Computed values

La3Ti2N6, (101) film, about 8 Å thick (on the ordered crystal's own axes), with Zr for the outermost Ti
functional: HSE06 hybrid DFT
remark: doubtful: this k-mesh is coarse for a metal
work function: 4.07 eV

In$_3$Se$_4$ [R$\bar{3}$m, #166], 2D form, 2 monolayers
functional: PBEsol+D3(BJ)
remark: doubtful
work function: 5.06 eV

Sc$_5$IrPt$_4$ [P4/mmm, #123], V$_\text{Sc}$[0] defect (site 2 of 3), 40-atom host supercell, chemical potentials taken from the elemental phases
functional: r2SCAN meta-GGA
remark: doubtful
defect formation energy: 2.83 eV

Sc$_5$SiSe$_4$ [I4/m, #87]
functional: PET-MAD-S 1.6 (machine-learned potential)
elastic constant C44: 41.93 GPa
Poisson's ratio (Hill average): 0.228
longitudinal speed of sound in a polycrystal: 5.705 km/s
transverse speed of sound in a polycrystal: 3.386 km/s
elastic Debye temperature: 407.8 K

V$_2$ZnN(10$\bar{1}$0) slab [P6$_3$/mmc, #194], thickness t = 5.0 Å
functional: r²SCAN+rVV10
surface energy: 2.62 J/m²

Fe$_5$B$_2$(100) slab [Cmmm, #65], thickness t = 7.2 Å
functional: r2SCAN meta-GGA
mean distance to the nearest neighbour: 2.066 Å
distance between the film's outermost nuclei: 5.784 Å
shortest distance between two atoms: 1.757 Å

Ge$_3$Te$_4$, (001) slab, approx. thickness 12 Å, S instead of the outermost Te
functional: r2SCAN meta-GGA
work function: 5.34 eV

MgAg6Al [P4/mmm], neutral Al vacancy, 32-atom cell
functional: r2SCAN meta-GGA
mean outward shift of the defect site's first shell of neighbours: -0.009 Å
largest shift of a host atom: 0.013 Å

KBr$_3$(001) slab [P$\bar{1}$, #2], thickness t = 21.0 Å
functional: WC
electron affinity: 4.36 eV

MgSnF6 [R-3], Bi substituting for Sn, 1 in 4
functional: optB86b-vdW
net spin moment of the cell: 1 μB

Pb$_4$Cd$_3$TeS$_2$Se$_4$ [Cm, #8]
functional: r2SCAN meta-GGA
hole mass (harmonic mean over directions): 0.310 m_e

TiNbO$_4$, (110) slab, ~7 Å thick ({100} of the parent tetragonal lattice), outermost O replaced by Se
functional: HSE06 hybrid DFT
density of states within about 0.2 eV of the Fermi level: 0.237 states/eV per atom

ZrCuAl [Imma], Hf substituting for Zr, 12.5% Hf
functional: r2SCAN meta-GGA
density of states within about 0.4 eV of the Fermi level: 0.903 states/eV per atom

SnPS$_3$ [R$\bar{3}$, #148]
functional: r²SCAN+rVV10
mean electron mass: 0.98 electron masses

LaBS$_3$ [C2/m, #12], Al$_\text{B}$ defect, substitution level 1/8
functional: HSE06 hybrid DFT
computed widest gap near the Fermi level: 2.803 eV
computed gap between filled and empty levels: 2.803 eV
expt.: undoped LaBS3 (Pna21): band gap = 2.9 eV (powder, diffuse reflectance)

Sc$_4$TiO$_4$Se$_4$(001) slab [C2/m, #12], thickness t = 16.2 Å
functional: DFT (PBEsol)
computed band gap: 0.00 eV

Cd$_2$HgTe$_3$(100) slab [Pmn2$_1$, #31], thickness t = 9.2 Å
functional: HSE06 hybrid DFT
electron affinity: 3.82 eV

CeGa$_2$ [P6/mmm, #191]
functional: DFT (PBEsol)
density of states within about 0.4 eV of the Fermi level: 3.211 states/eV per atom
spin polarisation near the Fermi level: 42.56 %
largest spin moment on one atom: 0.490 μB

Ta2Mn3Si [P63/mmc], (10-10) surface, 4.2 Å film
functional: HISS
net moment: 1.86 μB per atom

BaMgS2O8 [R-3], neutral Mg vacancy, 48-atom cell, from the pure elements
functional: SevenNet-l3i5 (machine-learned potential)
defect formation energy: 9.22 eV

Pt$_5$AgSi [P4/mmm, #123], Ga$_\text{Si}$ defect, substitution level 1/4
functional: optB86b-vdW
density of states within about 0.4 eV of the Fermi level: 0.754 states/eV per atom

Cs$_2$MnF$_2$Cl$_4$(100) slab [I4/mmm, #139], thickness t = 10.3 Å
functional: HSE06 hybrid DFT
computed band gap: 1.79 eV

Y$_3$PBi$_2$(10$\bar{1}$0) slab [P$\bar{3}$m1, #164], thickness t = 10.9 Å
functional: DFT (PBEsol)
mean distance to the nearest neighbour: 2.877 Å
distance between the film's outermost nuclei: 10.26 Å
shortest distance between two atoms: 2.621 Å

Ti$_2$Ag [I4/mmm, #139], Na$_\text{Ag}$ defect, Na doping level: 20%
functional: DFT-LDA
density of states within about 0.4 eV of the Fermi level: 0.870 states/eV per atom